{"formula": "TlAgTe2", "sg": "R-3m", "xc": "DFT-PBE", "volume [Å³/atom]": 29.1, "expt.": "TlAgTe2 (I-4m2): volume = 29.23 Å³/atom (diffraction)"}
{"formula": "LaGeH", "sg": "Cmcm", "xc": "DFT-r2SCAN", "volume [Å³/atom]": 18.5}
{"formula": "RbAsSe2", "sg": "Pbcm", "xc": "r²SCAN+rVV10", "volume [Å³/atom]": 31.1, "expt.": "RbAsSe2 (C2/c): volume = 32.94 Å³/atom (diffraction)"}
{"formula": "CsRbCa2F6", "sg": "Fm-3m", "xc": "r²SCAN+rVV10", "volume [Å³/atom]": 17.7}
{"formula": "Pd2GaAl2", "sg": "P-3m1", "xc": "DFT-PBEsol", "volume [Å³/atom]": 15.8}
{"formula": "Sr8Al12O21Te2", "sg": "Cm", "xc": "DFT-r2SCAN", "volume [Å³/atom]": 18.5}
{"formula": "Cs3LuGe3O9", "sg": "Cmcm", "xc": "DFT-r2SCAN", "volume [Å³/atom]": 19.2}
{"formula": "Mg2SiO4", "sg": "I4/mmm", "xc": "DFT-HSE06", "volume [Å³/atom]": 9.1, "expt.": "Mg2SiO4 (Pnma): volume = 10.37 Å³/atom (298 K, diffraction)"}
{"formula": "Y2AsO4(N3)", "sg": "P-1", "xc": "r²SCAN+rVV10", "volume [Å³/atom]": 14.2}
{"formula": "RbYI3", "sg": "P63/m", "xc": "r²SCAN+rVV10", "volume [Å³/atom]": 41.1}
{"formula": "HgCdGeTe4", "sg": "I-4", "xc": "r²SCAN+rVV10", "volume [Å³/atom]": 32.7}
{"formula": "Ba2IrGa", "sg": "Amm2", "xc": "DFT-PBE", "volume [Å³/atom]": 33.0}
{"formula": "ScIr2In", "sg": "Fm-3m", "xc": "DFT-r2SCAN", "volume [Å³/atom]": 16.5}
{"formula": "RhSn2", "sg": "I4/mcm", "xc": "DFT-r2SCAN", "volume [Å³/atom]": 19.7, "expt.": "volume = 19.25 Å³/atom (diffraction)"}
{"formula": "Ca2TlGa", "sg": "Fm-3m", "xc": "DFT-PBE", "volume [Å³/atom]": 27.3}
{"formula": "RbTaO2(OH)2", "sg": "Pnma", "xc": "DFT-r2SCAN", "volume [Å³/atom]": 11.3}
{"formula": "Ba8SrTe3O18", "sg": "P21/c", "xc": "DFT-r2SCAN", "volume [Å³/atom]": 16.3}
{"formula": "SrAc2Te7", "sg": "Cmmm", "xc": "r²SCAN+rVV10", "volume [Å³/atom]": 35.3}
{"formula": "Li3MoF6", "sg": "R32", "xc": "r²SCAN+U", "volume [Å³/atom]": 10.8}
{"formula": "Mg2ZnIn", "sg": "P4/mmm", "xc": "DFT-PBEsol", "volume [Å³/atom]": 19.9}
{"formula": "MgNiZnSn", "sg": "F-43m", "xc": "DFT-r2SCAN", "volume [Å³/atom]": 16.1}
{"formula": "Th2Ru6C5", "sg": "P4/mbm", "xc": "DFT-r2SCAN", "volume [Å³/atom]": 13.3, "expt.": "volume = 13.37 Å³/atom (diffraction)"}
{"formula": "LiTl2YCl6", "sg": "Fm-3m", "xc": "DFT-r2SCAN", "volume [Å³/atom]": 27.0}
{"formula": "Ti2O3", "sg": "P-4m2", "xc": "r²SCAN+rVV10", "volume [Å³/atom]": 9.1, "expt.": "Ti2O3 (R-3c): volume = 10.53 Å³/atom (diffraction)"}
{"formula": "Ti3Sn4Ge2F24", "sg": "C2", "xc": "rev-vdW-DF2", "volume [Å³/atom]": 15.2}
{"formula": "Mg2NiH4", "sg": "Fddd", "xc": "DFT-r2SCAN", "volume [Å³/atom]": 9.2, "expt.": "Mg2NiH4 (C2/m): volume = 9.81 Å³/atom (diffraction)"}
{"formula": "GaB2F7", "sg": "P1", "xc": "r²SCAN+D4", "volume [Å³/atom]": 13.5}
{"formula": "Ti6C", "sg": "P-3m1", "xc": "DFT-r2SCAN", "volume [Å³/atom]": 15.6}
{"formula": "La2C2Cl", "sg": "C2/m", "xc": "DFT-r2SCAN", "volume [Å³/atom]": 21.1}
{"formula": "SrMg2Ga2", "sg": "I4/mmm", "xc": "DFT-PBEsol", "volume [Å³/atom]": 23.6}
{"formula": "KF2", "sg": "C2/m", "xc": "r²SCAN+rVV10", "volume [Å³/atom]": 15.6}
{"formula": "Ta2H7SiAs3O18", "sg": "Pc", "xc": "DFT-r2SCAN", "volume [Å³/atom]": 11.8}